Calculated properties

r²SCAN run on PtTa5 (C2/m), biaxial ε∥ = +1.5%, (100) plane finished: maximum distance from Ta to its first-shell neighbors = 3.423 Å, strain component in the direction normal to (100) = -1.642 %
r²SCAN run on chalcopyrite copper gallium selenide, under 2 GPa (remark: without LO-TO splitting) finished: highest optical phonon frequency at Γ = 255 1/cm; vs experimental value: CuGaSe2 (I-42d) at ambient pressure: highest zone-centre phonon = 257 cm⁻¹ (polarised infrared reflectivity)
r²SCAN run on Al3Ru (Cmcm) finished: electron-phonon resistivity at 300 K = 29 uOhm cm
GFN1-xTB (tight binding) run on Ga4InP5 (R3m), ε_[0001] = -1%, uniaxial finished: strain-induced change in total energy = 0.881 meV atom⁻¹, σ_uniaxial (tensile > 0) = -1.230 GPa
GFN1-xTB (tight binding) run on Si4GeSn3 (P2), uniaxially strained by +2.4% along [001], zero transverse strain finished: strain-induced change in total energy = 4.599 meV atom⁻¹, σ_uniaxial (tensile > 0) = 2.456 GPa
OFR2 run on Mo5NbTi2 (C2/m) finished: average volume per atom = 16 Å^3/atom
SOGGA11 run on FeSrF6 (R-3) finished: spin polarization near the Fermi level = -100 %, maximum local spin moment = 1.708 μ_B
HSE06 run on aluminium arsenate (P2/c) finished: bulk modulus = 251 GPa; vs experimental value: AlAsO4 (low-quartz type, P3121): bulk modulus = 36 GPa (single crystal, single-crystal X-ray diffraction in diamond-anvil cell)
MACE-MPA-0+D3(BJ) (machine-learned potential) run on In3GaAlAs2Sb3 (Cm) finished: polycrystalline longitudinal sound velocity = 3.869 km/s, polycrystalline transverse sound velocity = 1.990 km/s, Debye characteristic temperature from elastic data = 214.5 K
SevenNet-0 (machine-learned potential) run on Mg5S4Te (I-4m2), +2.25% biaxial strain parallel to (001), zero out-of-plane strain (remark: without LO-TO splitting) finished: highest optical phonon frequency at Γ = 326 1/cm
rev-vdW-DF2 run on Bi2S2Se (R-3m), ε_[1-100] = -0.8%, uniaxial (remark: without LO-TO splitting) finished: highest optical phonon frequency at Γ = 249 1/cm
PET-OMat-S+D3(BJ) (machine-learned potential) run on Bi3In4SbS4 (P1) finished: G_VRH = 10.55 GPa, VRH Young's modulus = 26.64 GPa, Γ-point frequency of the computational cell's topmost phonon branch = 264.8 1/cm, mixing energy relative to InSbS and InBiS in the C2/m structure = 0.108 meV atom⁻¹, νH = 0.263
r²SCAN run on W5Ti3 (Pmm2) finished: average volume per atom = 16 Å^3/atom
HSE06 run on CaPbO2 (Pnma), under 8 GPa finished: computed lowest direct bandgap = 3.143 eV
PBEsol run on Ni3S (Cmcm) finished: average volume per atom = 11 Å^3/atom
r²SCAN run on BGe2P (I-42d) finished: electron effective mass = 0.31 m0